DFT results

| Compound | Symmetry | System | lab value | Functional | Result |
|---|---|---|---|---|---|
| InGaMgO₄ | R3m | +3.6% shear strain between [1-100] and [0001] | - | LDA | E(ε) − E(0) 3.205 meV per atom; shear stress 2.515 GPa |
| InMnO3 | P63/mmc | - | InMnO3 (P63cm): ordered moment = 3.25 μB (for Mn, at 1.5 K, by neutron diffraction, on a powder) | PBEsol | DOS within ~0.2 eV of E_F 0.182 states/eV per atom; spin polarization ratio near the Fermi energy 22.00 %; maximum local spin moment 3.509 μB |